With r2SCAN meta-GGA, we obtain for InCuO (C2/c) a formation energy of -0.5 eV per atom.
With MACE-MPA-0 (machine-learned potential), we obtain for MnFe$_7$B$_4$ (Cmm2) (remark: without LO-TO splitting) a top zone-centre optical mode of 519 cm⁻¹.
Calculations on Ba$_2$Mn$_2$NiF$_{10}$ (C2/m) with PBE+U yield a magnetic moment of 0.0 μ_B/atom.
With PET-OMAD-S (machine-learned potential), we obtain for Mg$_8$S$_7$Se (P3m1) a formation energy of -1.4 eV per atom.
Calculations on Ta$_2$NbWAl$_{12}$ (Pmmm) with DFT (PBEsol) yield a formation energy of -0.3 eV per atom.
With rev-vdW-DF2, we obtain for GeSn$_2$C$_3$ (P3m1) an electronic density of states near the Fermi level (within about 0.2 eV) of 0.254 states/eV per atom.
Calculations on CaPbZr2O6 (P4/mmm) with DFT (PBE) yield a formation energy of -2.8 eV per atom.
Calculations on Zr$_2$GeSiO$_8$ (I$\bar{4}$) ([100] axis strained uniaxially by -3%) with PET-OMAD-S (machine-learned potential) yield a volume of 10 Å3/atom.
With DFT (PBE), we obtain for NaLiSb$_2$Se$_4$ (Pmm2) ([001] axis strained uniaxially by -1%) a volume of 25 Å3/atom.
Calculations on hexagonal tungsten mononitride (P$\bar{6}$m2) (at 8 gigapascals) with DFT (PBE) yield an a-axis lattice constant of 2.845 Å, a unit-cell parameter c of 2.889 Å, a calculated density of 16.22 g/cc, an average nearest-neighbor distance ⟨d$_{NN}$⟩ of 2.187 Å, a min. W–1NN distance of 2.187 Å and a distance from tungsten to the furthest atom in its first coordination sphere of 2.187 Å. Experimentally, WN (P-6m2) at ambient pressure has a = 2.89, c = 2.83 Å (diffraction). Experimentally, WN (hexagonal, P-6m2) at ambient pressure has a density of 15940 kg/m³.
With PW91, we obtain for modderite (cobalt arsenide) ((001)-plane biaxial strain: +3%, cell clamped out of plane) a magnetic moment of 0.1 μ_B/atom.
With PBE+D3, we obtain for zinc-blende aluminum phosphide (F$\bar{4}$3m) (+1% equibiaxial strain in (001)) a mean electronic dielectric constant ε$_∞$ of 8.132, a long-wavelength refractive index n$_∞$ averaged over polarisation directions of 2.852 and a linear birefringence (e-ray index minus o-ray index) of -0.019. When unstrained AlP (F-43m) is measured, the electronic permittivity is 7.56. When unstrained AlP (zincblende, F-43m) is measured, the refractive index is 3 (298 K).
Calculations on HfTaC$_2$ (P$\bar{4}$m2) with PET-OMat-S (machine-learned potential) yield a volume of 15 Å3/atom.
With DFT (PBE), we obtain for 2H-silicon carbide a mean electronic dielectric constant ε$_∞$ of 7.019. Experiment gives it an electronic permittivity of 6.51 (2H, in the basal plane).
Calculations on Ni$_2$PI (P$\bar{6}$m2) with vdW-DF-cx yield an elastic tensor component C$_{13}$ of 73.58 GPa, an elastic tensor component C$_{33}$ of 135.5 GPa and an elastic tensor component C$_{44}$ of 9.60 GPa.
Calculations on CdZnTe2 (P3m1) (+1% biaxial strain in the (0001) plane) with bond-order (force field) yield a strain energy per atom of 1.773 meV atom⁻¹ and a mean in-plane stress (negative in compression) of 0.881 GPa.
Calculations on PbZr$_3$O$_4$F$_6$ (Fm$\bar{3}$m) (-0.75% equibiaxial strain in (001)) with DFT (PBEsol) yield a strain energy per atom of 1.262 meV atom⁻¹ and a mean in-plane stress (negative in compression) of -1.946 GPa.
Calculations on InS (P63/mmc) (on the lattice of InSe) with r2SCAN meta-GGA yield a calculated E$_g$ (direct) of 0.801 eV. Experiment gives unstrained InS (orthorhombic, Pnnm) a smallest direct gap of 2.58 eV (single crystal, 10 K, optical absorption).
With SevenNet-l3i5 (machine-learned potential), we obtain for Ti$_3$V$_3$Al$_2$C$_4$ (P3m1) a volume of 12 Å3/atom.
With WC, we obtain for Hf1 Mo2 Nb1 W2 (Imm2, no. 44) (same cell size and shape as HfZrW2Mo2) an electronic density of states near the Fermi level (within about 0.2 eV) of 0.574 states/eV per atom.
Calculations on Fe$_4$CoPd$_5$ (P4/mmm) with EAM (force field) yield a volume of 13 Å3/atom.
With WC, we obtain for NiCuAl2 (Cm) an electronic density of states near the Fermi level (within about 0.2 eV) of 0.238 states/eV per atom and a mean Fermi velocity ⟨v$_F$⟩ of 8.095 10⁵ m/s.
With PBE+D2, we obtain for ScCu2InO4 (C2/m) (+1.5% uniaxial strain along [001]) an electron band mass of 0.53 mₑ.
With DFT (PBEsol), we obtain for FeCo$_2$Sn$_3$ (Cmmm) ([100] axis strained uniaxially by -0.5%) a volume of 17 Å3/atom.
With DFT (PBE), we obtain for HfCrN$_2$ (P$\bar{3}$m1) (lattice fixed to that of HfMoN$_2$) an electronic density of states near the Fermi level (within about 0.2 eV) of 0.411 states/eV per atom, a mean Fermi velocity ⟨v$_F$⟩ of 3.230 10⁵ m/s and a maximum local spin moment of 2.215 μB.
Calculations on HfTa$_3$Cr$_2$C$_6$ (C2) (nonmagnetic calculation) with DFT (PBE) (remark: doubtful: it includes the strain energy of another functional's geometry) yield a ΔE vs. ferromagnetic start of 268.5 meV per Cr atom.
Calculations on In4AsP3 (Cc) with PBE0 (remark: doubtful: it includes the strain energy of another functional's geometry) yield an energy difference ΔE with respect to the Cm arrangement having 42% dissimilar-atom pairs of -0.467 meV atom⁻¹.
Calculations on LiVF$_3$ (R$\bar{3}$) (-1.5% equibiaxial strain in (0001)) with DFT (PBEsol) yield a magnetic moment of 0.0 μ_B/atom.
Calculations on SiSbAsO$_7$ (P6$_3$) (+1.6% equibiaxial strain in (11$\bar{2}$0)) with PET-MAD-S 1.6 (machine-learned potential) yield a volume of 14 Å3/atom.
With HSE06@PBE, we obtain for zinc-blende boron phosphide (F$\bar{4}$3m) a calculated energy band gap of 2.0 eV. In the lab, it shows a band gap of 2.02 eV (zinc blende, single crystal, 298 K, indirect, photo-emf at Au contact).
Calculations on MgCdSTe (P3m1) (+3% biaxial strain in the (0001) plane) with PET-OMAD-S (machine-learned potential) (remark: without LO-TO splitting) yield a top zone-centre optical mode of 332 cm⁻¹.
Calculations on CaCd$_2$ZnO$_4$ (P3m1) with DFT (PBE) yield an electron band mass of 0.15 mₑ.